TaCuAl in Amm2 (at 6 GPa) was studied in PBEsol, where its volume equals 13.8 Å³/atom. Within PBE, strontium zirconium vanadium sulfide (Sr2ZrVS6) in P-3m1, no. 164 is found to have a lattice constant a of 6.697 Å, a lattice constant c of 5.931 Å, a density of 3.674 g/cm³ and a mean distance to the nearest neighbour of 2.562 Å. CsCl-type GdCd in Pm-3m was studied in PBEsol, where its density equals 8.744 g/cm³, its mean distance to the nearest neighbour equals 3.216 Å, its lattice constant a equals 3.714 Å and its mean distance from the Cd site to its 8 nearest neighbours equals 3.216 Å. Experiment gives it a = 3.75 Å (powder, X-ray diffraction). titanium iron iodide (TiFeI6) in R3, no. 146 was studied in rVV10, where its formation energy equals -0.85 eV/atom.